DFT results

Au2In2Sb [P-3m1] / r²SCAN / a: 4.465 Å / c: 6.982 Å / volumetric mass density: 10.27 g/cm3 / average nearest-neighbor distance ⟨d$_{NN}$⟩: 2.812 Å / smallest first-neighbour distance of gold: 2.769 Å / longest center-to-vertex distance in the Au coordination polyhedron: 2.981 Å
CoSc$_{3}$N [Pm-3m] / PET-OMat-S (machine-learned potential) / mean atomic volume: 16.4 A^3/atom
Mg$_{4}$PtCu [I422] / PET-OMat-S (machine-learned potential) / bulk elastic modulus: 65 GPa
ceria (CeO2) [Fm-3m], +1.5% uniaxial strain along [001] / SOGGA / mean atomic volume: 13.1 A^3/atom; vs experiment: unstrained CeO2 (Fm-3m): volume = 13.18 Å³/atom (298 K, diffraction)
NbV$_{3}$W$_{2}$ [P3m1] / PET-MAD-S 1.6 (machine-learned potential) / polycrystalline shear modulus in the Voigt-Reuss-Hill approximation: 51.28 GPa / E$_{Hill}$: 140.0 GPa / frequency of the highest optical mode at Γ in the computed cell: 258.5 cm^-1 / E$_{mix}$ (ref. V$_{2}$W and Nb$_{2}$W, both P-3m1): 27.39 meV per atom / Poisson's ratio (Hill): 0.365 / longitudinal sound speed in the polycrystalline material: 4.654 km/s
rock-salt InAs [Fm-3m], +1% biaxial strain in the (001) plane / GGA-PBEsol / lowest Γ-point phonon frequency excluding acoustic modes (imaginary reported as negative): 107.7 cm^-1
Zn$_{2}$SnSiSbP$_{3}$ [P1] / r²SCAN / lowest Γ-point phonon frequency excluding acoustic modes (imaginary reported as negative): 80.09 cm^-1
TiZr [I4/mmm] / HSE / calculated bandgap energy: 0.00 eV
Cu$_{2}$In$_{4}$BiSbTe$_{4}$ [C222] / DFT-LDA / mean atomic volume: 31.2 A^3/atom
WZn$_{2}$Ga [P4/mmm] / r²SCAN / lowest Γ-point phonon frequency excluding acoustic modes (imaginary reported as negative): 129.8 cm^-1
Rb$_{2}$LiIrCl$_{6}$ [I4/m] / HSE (remark: doubtful) / E$_{f}$: -1.51 eV atom⁻¹
K$_{3}$HCl$_{2}$ [P-3m1], uniaxially strained by +1.5% along [11-20], zero transverse strain / HSE06+BSE / electron–hole binding energy of the lowest direct excitonic state: 1.641 eV / E$_{opt}$ (first bright exciton): 3.577 eV / 589 nm refractive index with excitonic contributions included: 1.792
Y$_{4}$ZnAl$_{3}$ [P4/mmm] / r²SCAN / mean atomic volume: 23.2 A^3/atom
NaCl-type NaBr / DFT-LDA / harmonic average of the effective mass of holes over crystal directions: 0.891 m₀
Sr4HfPbO8 [P2/m], +4.5% shear strain between [001] and [010] / GGA-PBEsol / calculated smallest valence-to-conduction band gap at the same k-point: 1.940 eV
PbSiS4 [I-4] / mTASK / harmonic average of the effective mass of holes over crystal directions: 0.857 m₀
SnPb3STeSe2 [Pmm2, No. 25], uniaxial strain ∥ [100]: +2% / PET-OMat-S (machine-learned potential) (remark: without LO-TO splitting) / highest-frequency Γ mode without LO–TO splitting: 176 cm^-1
BiPTe$_{2}$IBr [Pm] / r2SCAN+rVV10 (remark: doubtful: it includes the strain energy of another functional's geometry) / E$_{mix}$ (ref. BiPTe$_{2}$I$_{2}$ and BiPTe$_{2}$Br$_{2}$, both Pm): 3.711 meV per atom
2H-SiC [P63mc], +0.8% biaxial strain in the (11-20) plane / HSE06+BSE / 589 nm refractive index with excitonic contributions included: 2.721; vs experiment: unstrained SiC (2H, P63mc): refractive index = 2.6686 (at 500 nm)
Nb2W3Ta4 [P-3m1] / r²SCAN / lowest Γ-point phonon frequency excluding acoustic modes (imaginary reported as negative): 92.41 cm^-1
AgInC$_{4}$N$_{4}$ [P-43m] / GGA-PBEsol / lowest Γ-point phonon frequency excluding acoustic modes (imaginary reported as negative): 41.12 cm^-1 / average high-frequency dielectric constant: 2.337 / direction-averaged n(0): 1.529 / birefringence n$_{∥}$ − n$_{⊥}$ relative to the optic axis: 0.000
MgHgGe$_{2}$As$_{4}$ [I-4] / r2SCANh / calculated smallest valence-to-conduction band gap at the same k-point: 0.799 eV
In3SiCN3 [Pm] / PET-OMat-S (machine-learned potential) / mean atomic volume: 14.3 A^3/atom
PbCdSn2Se4 [C2/m] / r²SCAN / mean atomic volume: 27.0 A^3/atom